DFT results

α-Si3N4, (10-10)-plane biaxial strain: -0.5% / GFN1-xTB (tight binding) / volume: 11.4 Å³/atom; vs experiment: unstrained Si3N4 (P31c): volume 10.49 Å³/atom (diffraction)
Nb2LiKO6 in R3 / DFT (PBEsol) / volume: 12.4 Å³/atom
ZrW2N3 in P3m1 / DFT (PBE) / volume: 13.0 Å³/atom
Mn3Li5P4O16 in Pm / r2SCAN meta-GGA / largest single-site spin moment (m_max): 4.500 μB
GaInSSe in P-6m2, at a pressure of 6 GPa / PBE+D3(BJ) / unit-cell parameter a: 3.675 Å / lattice constant c: 15.24 Å / density ρ: 5.507 g/cm³ / mean NN distance: 2.462 Å / d_min(Ga–first shell): 2.358 Å / distance from Ga to its farthest first-shell neighbor: 2.402 Å
AlB2-type VB2 in P6/mmm, -0.8% uniaxial strain along [1-100] / DFT (PBE) / volume: 7.8 Å³/atom; vs experiment: unstrained VB2 (P6/mmm): volume 7.82 Å³/atom (diffraction)
ceria (CeO2) in Fm-3m / DFT (PBEsol) / bulk elastic modulus: 193 GPa; vs experiment: bulk modulus 230 GPa (fluorite, pressure derivative 4, diamond anvil cell compression)
Mg3S2Se in P-3m1 / MACE-MPA-0+D3(BJ) (machine-learned potential) / E_form: -1.50 eV atom⁻¹
Zn16CuFe6Nb6 in Fm-3m / DFT (PBE) / unit-cell parameter a: 11.90 Å
Bi2Se3, sheet / DFT (PBE) / mean NN distance: 2.924 Å / thickness t measured between outermost atomic centres: 7.039 Å / unit-cell parameter a: 4.185 Å / avg. 1NN shell distance (Se site): 2.993 Å
GaAlO3 in Cm / DFT (PBE) / calculated minimum vertical band gap: 3.135 eV; vs experiment: GaAlO3 (alloy, R-3c): band gap 6.45 eV (film, XPS energy-loss onset)
In8P7As in Cm, -1% biaxial strain in the (010) plane / PET-MAD-S 1.6 (machine-learned potential) / volume: 25.7 Å³/atom
Hf2Se3Te, two-dimensional crystal / LDA (VWN) / calculated band gap Eg: 0.00 eV
GeSb2Se2Te2 in Imm2, at 1 GPa / DFT (PBEsol) / distance from Sb to its farthest first-shell neighbor: 3.184 Å / ΔV/V0: -2.340 %
ZrHfS4 in P2/m, (100)-plane biaxial strain: +2% / GW (G0W0@PBE) / calculated band gap Eg: 1.70 eV
Cd2MgTe3 in P3m1, +2.4% uniaxial deformation along [11-20] / DFT (PBEsol) / directionally averaged hole effective mass (harmonic mean): 0.237 m_0 / energy relative to the unstrained structure: 2.140 meV atom⁻¹ / tension-positive uniaxial stress: 0.873 GPa
Be4CdS3Se2 in R3m / DFT (PBEsol) / minimum optical phonon frequency ω_min at the Γ point (imaginary modes negative): 45.58 cm⁻¹ / ε∞ (isotropic average): 5.982 / n_avg (long-wavelength limit, mean over directions): 2.446 / birefringence (ne − no): 0.085
ScTeCl, two-dimensional crystal, in-plane εxx = εyy = +1% / HSEsol (remark: doubtful) / E_vac − E_VBM: 5.04 eV
fcc Ti / PET-OMat-S (machine-learned potential) / GH: 33.81 GPa / E_VRH: 89.53 GPa / elastic stiffness coefficient c11: 115.5 GPa / elastic stiffness coefficient c12: 69.53 GPa / elastic stiffness coefficient c44: 43.81 GPa / polycrystalline Poisson's ratio ν (Hill average): 0.324; vs experiment: Ti (P63/mmc): shear modulus 43.8 GPa (293 K, isotropic aggregate), Poisson's ratio 0.34 (>99% purity); Ti (hcp, P63/mmc): Young's modulus 110 GPa
CsCl-type MnPt, at a pressure of 10 GPa / MS2 / net magnetization: 2.24 Bohr magnetons per atom
AlCu in P-6m2 / DFT-LDA / average DOS within approximately ±0.2 eV of the Fermi level: 0.222 states/eV per atom / ⟨vF⟩: 8.667 10⁵ m/s
Ga6AsSb5 in Cm / PET-MAD-S 1.6 (machine-learned potential) / volume: 27.8 Å³/atom
Ge2SSe in Pmn21, (010)-plane biaxial strain: +0.8% / rev-vdW-DF2 / energy relative to the unstrained structure: 0.716 meV atom⁻¹ / mean in-plane normal stress in the tension-positive convention: 0.750 GPa
CuTa2 in P4/mmm / r2SCAN meta-GGA / average DOS within approximately ±0.2 eV of the Fermi level: 0.554 states/eV per atom / ⟨vF⟩: 4.950 10⁵ m/s